DFT results

TlRe2O8 in P-1 by r2SCAN+rVV10 -> formation energy -1.55 eV per atom
Mg2TaBO6 in Pnma by r2SCAN meta-GGA -> magnetization M 0.00 μ_B/atom
CsAlOTe in Cmcm by r2SCAN+rVV10 -> volume 30.3 Å^3/atom
SmRuGe in P4/nmm, pair: Ge Ru by PET-OMat, in a cluster expansion on structures that the potential relaxed and DFT didn't (remark: or higher) -> order–disorder transition temperature from an MLIP-based cluster expansion 4000 K, complete disordering temperature (MLIP-based cluster expansion) 4000 K
TbGeSe3 in P2_1/c by r2SCAN+D4 -> rigidity modulus 34 GPa, Young's modulus E 82 GPa
α′-NaV2O5 by r2SCAN meta-GGA -> maximum local magnetic moment 0.36 μ_B, magnetization 0.00 T
Ta2Te2O11 in C2/c, temperature: 1300, phases: crystal by r2SCAN meta-GGA -> V_cryst (AIMD, 1300 K) 12.17 Å^3/atom
thulium aluminum garnet (Tm3Al5O12) in Ia-3d by r2SCAN meta-GGA -> rigidity modulus 118 GPa, Young's modulus E 295 GPa
SnGe2 in Cmcm by r2SCAN meta-GGA -> magnetization M 0.00 μ_B/atom
SrCr2O4 in Pmmn by r2SCAN+U -> volume 12.6 Å^3/atom; vs measured: volume = 12.51 Å³/atom (diffraction)
Sc2GaTe in P6_3/mmc, (20-21) face by r2SCAN meta-GGA -> surface energy σ 1.04 J/m2
BaLaCuThS5 in Fmmm, (011) face by r2SCAN meta-GGA -> surface energy σ 0.65 J/m2
platinum pernitride (PtN2) in Pa-3, (100) face by r2SCAN meta-GGA -> surface energy σ 2.39 J/m2
Na7CuGa8Si16O48 in C2, (001) face by r2SCAN meta-GGA -> surface energy σ 1.16 J/m2
K15Al17Se32 in P1 by HSE06 hybrid DFT -> theoretical Eg (with SOC) 3.13 eV
Mg2AlNbO6 in R3, neutral oxygen monovacancy, oxygen chemical potential at its upper limit by DFT-LDA -> formation energy E_f 6.71 eV